1. rhombohedral SrLi<sub>2</sub>Na<sub>2</sub>P<sub>2</sub> [R-3m], Zn<sub>Li</sub>, 1 of 14 replaced: BLYP calculated largest eigenvalue gap in the neighborhood of the Fermi level 1.172 eV, calculated highest occupied to lowest unoccupied eigenvalue gap 0.000 eV
2. ferroelectric LiTaO3 [R3c], As substituting for Ta, 1 in 8: revTPSS calculated largest eigenvalue gap in the neighborhood of the Fermi level 3.037 eV, calculated highest occupied to lowest unoccupied eigenvalue gap 3.037 eV [expt.: undoped LiTaO3 (R3c): band gap = 4.71 eV (UV absorption edge)]
3. In2Si2O7 [Fd-3m], Mo substituting for Si, 1 in 8: hybrid DFT (HSE06) calculated largest eigenvalue gap in the neighborhood of the Fermi level 1.556 eV, calculated highest occupied to lowest unoccupied eigenvalue gap 1.556 eV, net spin magnetization integrated over the cell 2 μ_B, largest on-site spin moment 1.223 μ_B
4. Ge2HfTiO6 [R3m]: mTASK calculated largest eigenvalue gap in the neighborhood of the Fermi level 3.238 eV, calculated highest occupied to lowest unoccupied eigenvalue gap 3.238 eV
5. kesterite CZGeS [I-4]: r2SCANh calculated largest eigenvalue gap in the neighborhood of the Fermi level 1.819 eV, calculated highest occupied to lowest unoccupied eigenvalue gap 1.819 eV [expt.: band gap = 2.25 eV (single crystal, spectroscopic ellipsometry at room temperature)]
6. rhombohedral ScLa<sub>3</sub>O<sub>6</sub> [R-3]: hybrid DFT (HSE06) calculated largest eigenvalue gap in the neighborhood of the Fermi level 5.639 eV, calculated highest occupied to lowest unoccupied eigenvalue gap 5.639 eV
7. zircon-type lutetium vanadate, Ta<sub>Lu</sub>, 1 of 6 replaced: r2SCAN+rVV10 calculated largest eigenvalue gap in the neighborhood of the Fermi level 2.665 eV, calculated highest occupied to lowest unoccupied eigenvalue gap 0.000 eV [expt.: undoped LuVO4 (I41/amd): band gap = 3.8 eV (single crystal)]
8. monoclinic Sn<sub>3</sub>Ba<sub>2</sub>S<sub>8</sub> [C2/m], V<sub>Sn</sub><sup>0</sup> (site 2 of 2), supercell size: 26 atoms: hybrid DFT (HSE06) calculated largest eigenvalue gap in the neighborhood of the Fermi level 1.519 eV, calculated highest occupied to lowest unoccupied eigenvalue gap 1.519 eV